Simulation summary

Task: estimate the DFT-r2SCAN result for tetragonal Zn₅Cu₄ (space group I4/mmm, no. 139) (remark: without LO-TO splitting).
Answer: highest optical phonon frequency at Γ 203 cm-1

Q: What does DFT-r2SCAN give for rhombohedral CdHgZn₃Se₅ (space group R3m, no. 160) (remark: without LO-TO splitting)?
A: The highest optical phonon frequency at Γ is 234 cm-1.

Q: What does DFT-r2SCAN give for LiGaSiSe4 (space group I-4) (remark: without LO-TO splitting)?
A: The highest optical phonon frequency at Γ is 428 cm-1.

Q: What does DFT-r2SCAN give for trigonal ordered HgS₀.₅Te₀.₅ (space group P3m1, no. 156) (remark: without LO-TO splitting)?
A: The highest optical phonon frequency at Γ is 260 cm-1.

Q: What does DFT-r2SCAN give for TiIr (space group Cmmm) (+1.5% biaxial strain in the (001) plane) (remark: without LO-TO splitting)?
A: The highest optical phonon frequency at Γ is 290 cm-1.

Task: estimate the DFT-r2SCAN result for monoclinic BaCdH₂O₂At₂ (space group Cm, no. 8) (remark: without LO-TO splitting).
Answer: highest optical phonon frequency at Γ 3729 cm-1

Task: estimate the BEEF-vdW result for orthorhombic AuSn₂ (space group Pnnm, no. 58) (remark: doubtful: it relaxed to a cell whose proportions differ from the given one's by over 8%; without LO-TO splitting).
Answer: highest optical phonon frequency at Γ 144 cm-1

Q: What does DFT-r2SCAN give for zinc-blende beryllium telluride (shear strain of +2.25% between the [110] and [001] directions) (remark: without LO-TO splitting)?
A: The highest optical phonon frequency at Γ is 463 cm-1.
Experimentally, BeTe (F-43m) has a highest zone-centre phonon of 461 cm⁻¹ (film, Raman scattering).

Task: estimate the PET-OMat-S (machine-learned potential) result for orthorhombic V₅Pb (space group Cmmm, no. 65) (remark: without LO-TO splitting).
Answer: highest optical phonon frequency at Γ 305 cm-1

Task: estimate the DFT-PBEsol result for trigonal AgAuIn₂ (space group P3̄m1, no. 164) (remark: without LO-TO splitting).
Answer: highest optical phonon frequency at Γ 168 cm-1

Task: estimate the HSE03 result for cubic ZrPtNi₄ (space group F4̄3m, no. 216) (at 7.5 GPa) (remark: without LO-TO splitting).
Answer: highest optical phonon frequency at Γ 397 cm-1

Q: What does DFT-PBEsol give for LiNaMoSe4 (space group I-4) (remark: without LO-TO splitting)?
A: The highest optical phonon frequency at Γ is 349 cm-1.